{"formula": "CuAl3 (010) surface", "sg": "C2/m", "case": "6.9 Å thick film", "xc": "DFT (r2SCAN)", "remark": "doubtful", "density of electronic states g(E) within roughly 0.2 eV on either side of the Fermi level [states/eV per atom]": 0.381}
{"formula": "TaNb3N4", "sg": "C2", "xc": "DFT-PBEsol", "a-axis length [Å]": 6.426, "b lattice parameter [Å]": 5.076, "unit cell dimension c [Å]": 5.862}
{"formula": "AlN", "sg": "F-43m", "xc": "hybrid DFT (HSE06)", "calculated E_g^dir [eV]": 5.563, "measured": "AlN (F-43m): smallest direct gap 5.93 eV (film, spectroscopic ellipsometry)"}
{"formula": "HfSSe", "sg": "P3m1", "case": "nanosheet, 3L", "xc": "HSE06@PBE", "CBM depth below vacuum [eV]": 4.74}